Calculated properties

At the DFT (PBE) level, wurtzite AlAs [P63mc] shows an energy relative to the zinc blende structure of 6.60 meV/atom.
According to HSE06@PBE, orthorhombic Mg3ZnO4 (magnesium zinc oxide) [Cmmm, No. 65] (+1.5% [100] uniaxial strain, lateral dimensions fixed) has a computed smallest direct gap of 4.923 eV.
At the revTPSS level, Ir shows a density of states within about 0.2 eV of the Fermi level of 0.922 states/eV per atom, a mean Fermi velocity of 7.770 10⁵ m/s, a Drude plasma energy (mean over directions) of 10.70 eV and a resistivity times mean free path, ρλ (mean over directions) of 3.686 10⁻¹⁶ Ω m². When Ir (Fm-3m) is measured, the product of resistivity and mean free path is 3.8 10⁻¹⁶ Ω m² (film, 295 K, by Fuchs' model, Fuchs-Sondheimer fit of resistivity against thickness).
According to r2SCAN meta-GGA, Pb2SbNbO6 [Amm2] has a computed band gap of 0.73 eV.
At the PET-MAD-S 1.6 (machine-learned potential) level, hexagonal TiNbAlC (titanium niobium aluminum carbide) [P-6m2, No. 187] shows a formation energy of -0.75 eV per atom.
According to GFN1-xTB (tight binding), orthorhombic HfTi3O8 (hafnium titanium oxide) [Pmmm, No. 47] (ε_[010] = -0.8%, uniaxial) has a volume of 9.7 Å³ per atom.
At the SCAN level, orthorhombic Ru-Co-Cu compound RuCo2Cu [Imm2, No. 44] (ε_[010] = -4.5%, uniaxial) shows a density of states within about 0.2 eV of the Fermi level of 0.811 states/eV per atom, a mean Fermi velocity of 2.990 10⁵ m/s, a spin polarisation near the Fermi level of -37.66 % and a largest spin moment on one atom of 1.811 μB.
At the r2SCAN+D3(BJ) level, trigonal CdSc2SnO6 (cadmium scandium tin oxide) [P-3m1, No. 164] shows a volume of 12.9 Å³ per atom.